Simulation summary

1. α-strontium disilicide: PBE+D3 (remark: doubtful: it includes the strain energy of another functional's geometry) formation energy from the elements -0.36 eV per atom; vs lab value: SrSi2 (I41/amd): formation enthalpy -120.9 kJ/mol (298 K, Knudsen effusion mass spectrometry and weight loss)